Calculated properties

NbSn₃S₈ (niobium tin sulfide) (space group C2/m) was studied in r²SCAN+D3(BJ), where its formation energy equals -0.72 eV/atom.
A neutral V vacancy in Ta2V3W (space group R-3m) (24-atom cell, from the pure elements) was studied in PBEsol, where its formation energy equals 3.50 eV.
Within TM, aluminum on the silicon site in Sc₄SiAsS₂ (space group P2/m) (substituted fraction x = 1/4) is found to have a density of states within about 0.4 eV of the Fermi level of 0.325 states/eV per atom.
intermetallic PtCu₃ (space group I4/mmm) was studied in PBEsol, where its volume equals 12.4 Å³/atom.
Within PET-OMat-S (machine-learned potential), intermetallic Rh₂Cu₅NiPd₄ (space group I4mm) is found to have a shear modulus (Hill average) of 54.27 GPa, a Young's modulus (Hill average) of 146.5 GPa, a highest zone-centre vibration of the computed cell of 240.3 cm⁻¹, an energy of mixing from RhNi3Pd2 and RhCu3Pd2 in the P4/mmm structure of -9.072 meV/atom, a Poisson's ratio (Hill average) of 0.350 and a longitudinal speed of sound in a polycrystal of 4.748 km/s.
Within PBEsol, the (1 1 0) intermetallic CoNi₂Zn surface (space group P4/mmm) (film 5.3 angstroms in thickness) is found to have a calculated band gap of 0.00 eV.
Boron on the zinc site (site 2 of 3) in Zn₃S₂Se (space group P2₁) (substituted fraction x = 1/12) was studied in r2SCAN (remark: doubtful), where its net spin moment of the cell equals 0.222 μB and its largest spin moment on one atom equals 0.049 μB.
Within r²SCAN+rVV10+SOC, Pt₈Sb (platinum antimonide) (space group I4/mmm) is found to have a density of states within about 0.4 eV of the Fermi level of 0.895 states/eV per atom.
Within rev-vdW-DF2, a sheet of 2H-WTe2 (space group P63/mmc) (1 layer) is found to have a hole mass (harmonic mean over directions) of 0.423 m_e.
Within r2SCAN, intermetallic Li₃MgW₂Pd₁₈ (space group I4mm) is found to have a density of 10.95 g/cm³, a mean distance to the nearest neighbour of 2.707 Å, a lattice constant a of 5.506 Å, a lattice constant c of 23.28 Å, a mean distance from Mg to its 12 nearest neighbours of 2.777 Å and a mean distance from Li to its 12 nearest neighbours of 2.763 Å.
Within HSE06, KCaAs (potassium calcium arsenide) (space group P4/nmm) is found to have a calculated band gap of 2.03 eV.
Within PBEsol, gadolinium on the barium site in cubic perovskite BaNbO₃ (substituted fraction x = 1/8) (remark: doubtful) is found to have a spin polarisation near the Fermi level of -30.95 % and a net spin moment of the cell of 6.099 μB.
Selenium on the sulfur site (site 2 of 4) in wurtzite-kesterite Ag₂ZnSiS₄ (substituted fraction x = 1/16) was studied in HSE06 (remark: doubtful: it includes the strain energy of another functional's geometry), where its substitution energy equals 0.22 eV.
In the lab, Li3TbBi2 (P-3m1) shows a volume of 22.48 Å³/atom (200 K, diffraction). Within SevenNet-0 (machine-learned potential), Li3TbBi2 (space group P-3m1) is found to have a volume of 23.1 Å³/atom.
Experiment gives CrBr2 (monoclinic, C2/m) a formation enthalpy of -1.044 eV/atom (298 K). Within vdW-DF2, CrBr2 (space group P42/mnm) (remark: doubtful: it includes the strain energy of another functional's geometry) is found to have a formation energy of -0.91 eV/atom.
Within r²SCAN+rVV10, a (0 0 1) slab of TiTaO₄ (titanium tantalum oxide) (space group P2/c) (film 7.5 angstroms in thickness) is found to have a net magnetic moment of 0.17 μB/atom.
Within r2SCAN, neutral titanium on the scandium site in intermetallic ScTiPd₂ (space group P4/mmm) (32-atom simulation cell) is found to have a density of states within about 0.4 eV of the Fermi level of 1.084 states/eV per atom.
A sheet of Bi2SSeI2 (space group Pm) (1 layer) was studied in LDA (remark: doubtful), where its ionization energy equals 6.27 eV.
Within PBEsol, the (0 0 1) La₂AsSe surface (space group I4₁/amd) (film 9.1 angstroms in thickness) is found to have a density of states within about 0.2 eV of the Fermi level of 0.426 states/eV per atom.
Cobalt on the iridium site (site 2 of 2) in intermetallic VCrIr₆ (space group P6̄m2) (substituted fraction x = 1/18) was studied in r²SCAN+rVV10, where its substitution energy equals 0.68 eV.
Gallium on the boron site (4-fold site) in potassium octahydridotriborate (space group Cmcm) (substituted fraction x = 1/12) was studied in PET-OMAD-S+D3(BJ) (machine-learned potential), where its substitution energy equals 1.26 eV.
Se substituting for P (7-fold site) in Sc2Ru12P7 (space group P-6) (1 in 14) was studied in r2SCAN, where its lattice constant a equals 9.312 Å, its lattice constant c equals 3.900 Å, its mean distance from the doped site to its 7 nearest neighbours equals 2.472 Å and its change in volume per atom equals 0.774 %.
Neutral carbon at an interstitial site in intermetallic Pt₃Cu₈ (space group C2/m) (33-atom host supercell, Pt-rich regime) was studied in r²SCAN+SOC (remark: doubtful: it includes the strain energy of another functional's geometry), where its formation energy equals 2.44 eV.
the (0 1 0) intermetallic Ca₃Ga₄Al₂ surface (space group C2/m) (film 8.8 angstroms in thickness) was studied in HSE06, where its calculated band gap equals 0.00 eV.
Within SevenNet-l3i5 (machine-learned potential), MgAlGaO4 (space group Imma) is found to have a bulk modulus of 171 GPa.
Palladium on the nickel site (next to 4 Co, 2 Fe, 2 Mn and 4 Ni) in intermetallic MnFeCo₂Ni₄ (space group P4̄m2) (substituted fraction x = 1/16) was studied in r²SCAN+rVV10, where its density of states within about 0.4 eV of the Fermi level equals 0.658 states/eV per atom, its spin polarisation near the Fermi level equals -51.89 %, its net spin moment of the cell equals 50.27 μB and its largest spin moment on one atom equals 3.575 μB.
Within LDA, a freestanding sheet of Cu₂MoSe₄ (copper molybdenum selenide) (space group P4̄2m) (number of layers: 1) is found to have an ionization energy of 5.44 eV.
the (101̄1) CoAs₂O₆ surface (space group P3̄1m) (film 12.1 angstroms in thickness) was studied in r2SCAN (remark: not the ground state), where its calculated band gap equals 1.61 eV.
A neutral indium vacancy in ScIn₂N₃ (scandium indium nitride) (space group Immm) (supercell size: 30 atoms, reference: pure elements) was studied in PBEsol (remark: doubtful), where its formation energy equals 4.48 eV.
A neutral silicon vacancy (site 3 of 3) in Y₂Ir₃GaSi₄ (yttrium iridium gallium silicide) (space group P4̄m2) (supercell size: 30 atoms, reference: pure elements) was studied in PET-OMat-S (machine-learned potential) (remark: doubtful: a label or description may not fit the structure that was computed), where its formation energy equals 1.23 eV.
Rhodium on the cobalt site in intermetallic V₃Co (space group Pm3̄n) (substituted fraction x = 1/8) was studied in v2-sregTM, where its density of states within about 0.4 eV of the Fermi level equals 1.010 states/eV per atom.
Experimentally, CuInS2 (chalcopyrite, I-42d) has an electron affinity of 4.04 eV. Within r2SCAN, the (1 1 0) copper indium disulfide surface (space group Pnma) (film 9.2 angstroms in thickness) is found to have an electron affinity of 4.72 eV.